DFT results

Q: What does HSE06 hybrid DFT give for trigonal Rb$_2$AgCoCl$_6$ in P-3m1?
A: The lattice constant a is 7.037 Å, the lattice constant c is 6.728 Å, the density is 3.167 g/cm³, the mean distance to the nearest neighbour is 2.541 Å and the shortest distance between two atoms is 2.268 Å.

Q: What does r2SCAN meta-GGA give for In5AlN2As4 in P3m1?
A: The lattice constant a is 3.999 Å and the lattice constant c is 19.78 Å.

Q: What does r2SCAN meta-GGA give for CaGeO$_3$ perovskite in Pnma?
A: The lattice constant a is 5.286 Å, the lattice constant b is 7.448 Å, the lattice constant c is 5.261 Å, the density is 5.154 g/cm³, the mean distance to the nearest neighbour is 1.984 Å and the shortest distance between two atoms is 1.897 Å.
In the lab, CaGeO3 (Pnma) shows a = 5.27 Å (single crystal, 295 K, single-crystal XRD, on the paper's own axes) and a density of 5.17 g/cm³ (perovskite).

Task: estimate the r2SCAN meta-GGA result for the Nb$_\text{V}$ defect in cubic V$_2$WFe in Fm-3m (1 in every 16 substituted).
Answer: lattice constant a 5.950 Å, mean distance from the doped site to its 8 nearest neighbours 2.619 Å and change in volume per atom 1.299 %

Task: estimate the HSE06 hybrid DFT result for the Se$_\text{S}$ defect (next to 1 Li) in monoclinic K$_2$Li$_2$ThS$_4$ in C2/m (1 in every 16 substituted).
Answer: lattice constant a 14.98 Å, lattice constant b 4.159 Å, lattice constant c 7.590 Å, mean distance from the doped site to its nearest neighbour 2.566 Å and change in volume per atom 0.811 %

Task: estimate the r2SCAN meta-GGA result for tetragonal VTaNbC$_3$ in I4mm.
Answer: lattice constant a 3.102 Å, lattice constant c 13.22 Å, density 9.424 g/cm³, mean distance to the nearest neighbour 2.142 Å and shortest distance between two atoms 2.116 Å

Task: estimate the r2SCAN meta-GGA result for monoclinic LaAuAl$_2$ in C2/m.
Answer: lattice constant a 7.501 Å, lattice constant b 4.329 Å, lattice constant c 6.113 Å, density 7.146 g/cm³, mean distance to the nearest neighbour 2.761 Å and mean distance from Al to its 10 nearest neighbours 2.963 Å

Task: estimate the r2SCAN meta-GGA result for SrLiSn in P-6m2.
Answer: lattice constant a 5.068 Å, lattice constant c 3.844 Å, density 4.143 g/cm³, mean distance to the nearest neighbour 3.117 Å and mean distance from Li to its 3 nearest neighbours 2.926 Å

Task: estimate the r2SCAN meta-GGA result for the Au$_\text{Ag}$ defect in rhombohedral PtAgBi$_6$ in R-3 (1 in every 4 substituted).
Answer: lattice constant a 6.963 Å, lattice constant c 16.61 Å, mean distance from the doped site to its 6 nearest neighbours 2.908 Å and change in volume per atom -0.239 %

Task: estimate the r2SCAN meta-GGA result for TaRuO4 in I41md.
Answer: lattice constant a 6.762 Å, lattice constant c 5.886 Å, density 8.540 g/cm³, mean distance to the nearest neighbour 1.968 Å and shortest distance between two atoms 1.933 Å

Q: What does DFT (PBEsol) give for tetragonal NiRh$_2$O$_4$ in I4$_1$/amd?
A: The lattice constant a is 5.968 Å and the lattice constant c is 8.387 Å.

Q: What does r2SCAN meta-GGA give for Cu substituting for Cd (site 2 of 3) in CdO in R3m (1 in 21)?
A: The lattice constant a is 3.588 Å, the lattice constant c is 25.87 Å, the mean distance from the doped site to its 4 nearest neighbours is 1.969 Å and the change in volume per atom is -1.658 %.

Q: What does r2SCAN meta-GGA give for the C$_\text{P}$ defect in monoclinic Hg$_2$PCl$_2$ in C2/m (1 in every 6 substituted)?
A: The lattice constant a is 8.696 Å, the lattice constant b is 7.857 Å, the lattice constant c is 7.663 Å, the mean distance from the doped site to its 4 nearest neighbours is 2.079 Å and the change in volume per atom is -3.297 %.

Q: What does r2SCAN meta-GGA give for the Cl$_\text{O}$ defect (site 1 of 4) in tetragonal Ba$_2$Nb$_5$O$_9$ in P4/mmm (1 in every 18 substituted)?
A: The lattice constant a is 4.272 Å, the lattice constant c is 12.11 Å, the mean distance from the doped site to its 4 nearest neighbours is 2.318 Å and the change in volume per atom is 3.276 %.

Q: What does r2SCAN meta-GGA give for LaYInGa in P4mm?
A: The lattice constant a is 3.742 Å and the lattice constant c is 7.620 Å.

Task: estimate the r2SCAN meta-GGA result for rhombohedral MnPdS$_2$ in R-3m.
Answer: lattice constant a 3.366 Å, lattice constant c 21.63 Å, density 5.293 g/cm³, mean distance to the nearest neighbour 2.293 Å and shortest distance between two atoms 2.272 Å